Formula	Symmetry	Case	observed	Method	Remark	Result
ScAlGe	Cmcm	-	-	r2SCAN	-	modulus of elasticity in shear 63 GPa; Young modulus 155 GPa
KBrO₃	R3m	-	-	HSE06	-	theoretical smallest direct gap 5.00 eV
RbGeH3	Pnma	-	-	r2SCAN	-	formation energy per atom -0.19 eV per atom
W₂BeB₂	Cmmm	-	-	r2SCAN	-	volumetric mass density 13.21 g cm⁻³; formation energy with respect to competing phases 117 meV per atom; cohesive energy E_c 6.67 eV per atom; N(E_F) 0.39 per eV per atom
cristobalite-type BAsO₄	-	-	-	r2SCAN	-	modulus of elasticity in shear 47 GPa; Young modulus 111 GPa
KTaS₃	Cmc2₁	-	-	HSE06	-	theoretical bandgap energy 1.78 eV
Fr₂AgAsBr₆	P4mm	-	-	r2SCAN+rVV10	-	formation energy per atom -1.13 eV per atom
Na₂H₂F₃(HF₂)	Cm	-	-	HSE06	-	mean atomic volume 11.8 Å3/atom
Na₃BS₃	C2/c	-	-	r2SCAN	-	volumetric mass density 2.04 g cm⁻³; formation energy with respect to competing phases -64 meV per atom; cohesive energy E_c 3.74 eV per atom
LiCo₅	P-62m	-	-	r2SCAN	-	volumetric mass density 7.82 g cm⁻³; formation energy with respect to competing phases 142 meV per atom; cohesive energy E_c 4.06 eV per atom; N(E_F) 0.76 per eV per atom
URh2Be2	P4/nmm	-	-	r2SCAN	-	formation energy per atom -0.48 eV per atom
Rb2Sn2IF5	Cm	-	-	HSE06	-	theoretical bandgap energy 4.46 eV
Y₃NiPd₂Tl₃	P-62m	-	-	r2SCAN	-	total magnetic moment per atom 0.00 μ_B/atom
LiCuRuF₆	C2	-	-	r2SCAN+rVV10	-	volumetric mass density 4.92 g cm⁻³; formation energy with respect to competing phases 21 meV per atom; cohesive energy E_c 4.14 eV per atom
LaZnIn	P6₃/mmc	-	-	r2SCAN	-	mean atomic volume 26.0 Å3/atom
K4CrSe2Cl3	R-3m	compare: mixture	-	PBE against the same mixture	-	PBE decomposition energy E_d (compound minus competing-phase mixture) 51 meV per atom
ScCrHfO₅	Cc	-	-	PBE	-	maximum on-site magnetic moment 2.34 Bohr magnetons; magnetization 0.00 T; energy change from FM to the most stable non-FM ordering -1.3 meV per magnetic atom
BaMn₂O₃	Immm	-	volume 14.23 Å³/atom (diffraction)	r2SCAN	-	mean atomic volume 14.0 Å3/atom
EuNi₂Ir₃	P6/mmm	-	-	r2SCAN	-	mean atomic volume 15.9 Å3/atom
Y₂BiAs	R-3m	-	-	r2SCAN	-	mean atomic volume 27.9 Å3/atom
Na2Ga3	I4/mmm	-	-	r2SCAN+rVV10	-	formation energy per atom -0.15 eV per atom
BaPtTe	P63mc	-	-	PBE	-	formation energy per atom -1.03 eV per atom
Tl₂CdF₄	I4/mmm	-	-	DD-RSH-CAM with spin-orbit coupling	-	theoretical difference between the lowest direct and fundamental band gaps (E_dir − E_g) in DD-RSH-CAM 0.12 eV
LaFeSb₂	P4/nmm	-	-	PBE	-	total magnetic moment per atom 0.00 μ_B/atom
Fe₃Ni₄As₄	P4mm	-	-	r2SCAN	-	mean atomic volume 13.8 Å3/atom
NbCoCuAl₄	P4/mmm	-	-	r2SCAN	-	volumetric mass density 5.25 g cm⁻³; formation energy with respect to competing phases 34 meV per atom; cohesive energy E_c 4.61 eV per atom; N(E_F) 0.28 per eV per atom
SrCu₂P₄	I4/mmm	-	-	HSEsol	-	theoretical bandgap energy 0.00 eV
BaPbBi2	P4/mmm	-	-	r2SCAN+rVV10	-	mean atomic volume 33.3 Å3/atom
Hg₂TaBr₆	P-1	-	-	r2SCAN+rVV10	-	lattice energy U_L 352.6 kJ mol⁻¹
RuOF₃	C2	-	-	r2SCAN	-	theoretical bandgap energy 1.13 eV
KMoO3	Pm-3m	-	-	r2SCAN+U	the magnetic order is undecided	total magnetic moment per atom 0.20 μ_B/atom
Li3In	Fm-3m	-	-	PBE	-	formation energy per atom -0.25 eV per atom